| Crystal | Space group | Case | Theory | Remark | Result | expt. |
|---|---|---|---|---|---|---|
| Zn4SSe2Te | Pmm2 | -1% uniaxial strain along [100] | MACE-MPA-0 (machine-learned potential) | - | volume 24.2 Å³/atom | - |
| 2H-SiC | P63mc | started as wurtzite | PBE | - | shear modulus (Hill average) 184.7 GPa; Young's modulus (Hill average) 430.1 GPa; elastic constant C11 493.6 GPa; elastic constant C12 101.4 GPa; elastic constant C13 50.14 GPa | SiC (α, P63mc): shear modulus = 191 GPa (polycrystal, dynamic resonance), Young's modulus = 483 GPa |
| Sc₄In₃N₇ | C2/m | under uniaxial strain of -1% in the [010] direction | PBE | - | volume 12.1 Å³/atom | - |
| 2H-SnS2 | P-3m1 | +2% uniaxial strain along [1-100], other dimensions held | PBE+D3(BJ) | - | mean distance to the nearest neighbour 2.585 Å; shortest distance from S to its first shell of neighbours 2.585 Å; longest distance from S to its first shell of neighbours 2.610 Å | - |
| MgSnO₂ | P4/nmm | - | r2SCAN | - | calculated smallest direct gap 2.242 eV | - |
| M'-YTaO₄ | - | biaxially strained by -2.25% in the (001) plane | HSE06@PBE | - | calculated band gap 5.97 eV | unstrained YTaO4 (P2/c): band gap = 5.1 eV (powder, absorption edge and luminescence excitation) |
| Zr2OsCu | P4/mmm | - | LDA+SOC | - | density of states within about 0.2 eV of the Fermi level 0.819 states/eV per atom; mean Fermi velocity 3.175 10⁵ m/s | - |
| NaVOF3 | C2/m | - | r2SCAN | - | largest spin moment on one atom 1.080 μB | - |
| ordered Hf₀.₇₅Ti₀.₂₅O₂ | I4̄2m | - | PBE | - | electron effective mass 3.01 m_e | - |
| LaAlSi₂O₇ | C2 | - | MACE-MPA-0+D3(BJ) (machine-learned potential) | - | volume 11.6 Å³/atom | - |
| HfNbCN | P2/m | - | RPBE | doubtful: it includes the strain energy of another functional's geometry | energy relative to the R3m order 7.936 meV/atom | - |
| Te | Pm3̄m | biaxially strained by +2% in the (001) plane | WC | - | density of states within about 0.2 eV of the Fermi level 0.572 states/eV per atom; mean Fermi velocity 15.23 10⁵ m/s | - |
| Ta₃Al₃C₅ | P6₃/mmc | at p = 5 GPa | MACE-MPA-0 (machine-learned potential) | - | volume 11.0 Å³/atom | - |
| B₂AlN₃ | R3 | - | r2SCAN | - | volume 7.4 Å³/atom | - |
| ordered Ta₀.₂Nb₀.₈N | C2/m | - | BLYP | doubtful: it includes the strain energy of another functional's geometry | formation energy -0.88 eV/atom | - |
| InAl₂P₂As | P3m1 | - | r²SCAN+D3(BJ)-ATM | - | calculated smallest direct gap 2.253 eV | - |
| Li₂Pb | Fm3̄m | - | PBEsol | doubtful | density of states within about 0.2 eV of the Fermi level 0.626 states/eV per atom | - |
| NbWS₃Se | - | ultrathin sheet | r2SCAN | - | density of states within about 0.2 eV of the Fermi level 0.399 states/eV per atom | - |
| full-Heusler FeCo₂In | - | - | TPSS | - | mean Fermi velocity 5.895 10⁵ m/s; largest spin moment on one atom 2.798 μB | - |
| orthorhombic MgGeN₂ | - | ε = +3% along [010], all other strain components zero | HSE06@PBE | - | calculated band gap 3.80 eV | MgGeN2 (Pna21): band gap = 4.28 eV (film, optical transmittance) |
| Ta₄NbCrC₄ | C2/m | - | PET-OMat-S (machine-learned potential) | - | shear modulus (Hill average) 132.5 GPa; Young's modulus (Hill average) 336.4 GPa; Poisson's ratio (Hill average) 0.269; longitudinal speed of sound in a polycrystal 5.870 km/s; transverse speed of sound in a polycrystal 3.299 km/s; elastic Debye temperature 470.9 K | - |
| MoZrS4 | - | sheet | PBEsol | - | mean distance to the nearest neighbour 2.447 Å; height between the outermost atoms 3.094 Å; lattice constant a 3.373 Å; lattice constant b 5.862 Å; mean distance from the Mo site to its 6 nearest neighbours 2.433 Å | - |
| willemite-II Si₃N₄ | - | biaxially strained by +3% in the (001) plane | GFN1-xTB (tight binding) | - | energy relative to the unstrained cell 17.30 meV/atom; mean in-plane stress, positive in tension 8.803 GPa | - |
| InVSe₄ | Pmn2₁ | biaxially strained by -0.8% in the (001) plane | PBE+D3(BJ) | - | lattice constant a 3.437 Å; lattice constant b 6.684 Å; lattice constant c 11.38 Å; density 6.120 g/cm³; mean distance to the nearest neighbour 2.510 Å; shortest distance from V to its first shell of neighbours 2.395 Å | - |